M'-YTaO4 (space group P2/c), W substituting for Ta, 1 in 4 by PBEsol → total magnetic moment per cell 1 μ_B, largest local magnetic moment (spin contribution) 0.682 μ_B
galena (PbS) (space group Fm-3m, no. 225), (110) slab, 8.3 Å slab by HSE06 → calculated E_gap 1.96 eV [observed: bulk PbS (Fm-3m): band gap 0.41 eV (powder, diffuse reflectance)]
trigonal CdZnO2 (space group P3m1, no. 156), Cd-site In (In(Cd)) (site 2 of 3), 1 of 12 replaced by r2SCAN → calculated HOMO-LUMO energy gap ΔE_HL 0.000 eV
trigonal CoPd3Ag5Sn3 (space group P3m1, no. 156) by PBE → DOS near E_F (about ±0.4 eV) 0.564 states/eV per atom, spin polarisation near the Fermi level -46.19 %, largest local magnetic moment (spin contribution) 1.740 μ_B
monoclinic HfTiS4 (space group Pc, no. 7), (010) slab, 6.2 Å slab by PBE → calculated minimum direct energy gap 1.276 eV
α-quartz GeO2 (space group P3221, no. 154), (0001) slab, 9.5 Å slab by PBE0@PBE → E_vac − E_VBM 9.96 eV
hexagonal ZrN (space group P63/mmc, no. 194) by r2SCAN → DOS near E_F (about ±0.2 eV) 0.253 states/eV per atom
Si, (111) slab, 18.8 Å thick hydrogen-passivated film by SevenNet-0 (machine-learned potential) → excess energy per unit surface area vs. the bulk and free H2 molecules -0.037 J m-2
GaAl2 (space group I4/mmm) by PBE → volume 17.2 A^3/atom
ZnSe, (10-10) film, about 10 Å thick by PBE0@PBE → E_vac − E_VBM 6.78 eV
rhombohedral NaCrSe2 (space group R-3m, no. 166), Cr-site Pt (Pt(Cr)), 25% Pt substitution by LAK (remark: doubtful: the moment doesn't fit the electron count, so bands are partly filled on this k-mesh) → calculated max. energy gap near E_F 0.424 eV, calculated HOMO-LUMO energy gap ΔE_HL 0.000 eV
ZrTiSi2 (space group Pmc21), (010) surface, 15.5 Å film by PBE → DOS near E_F (about ±0.2 eV) 0.647 states/eV per atom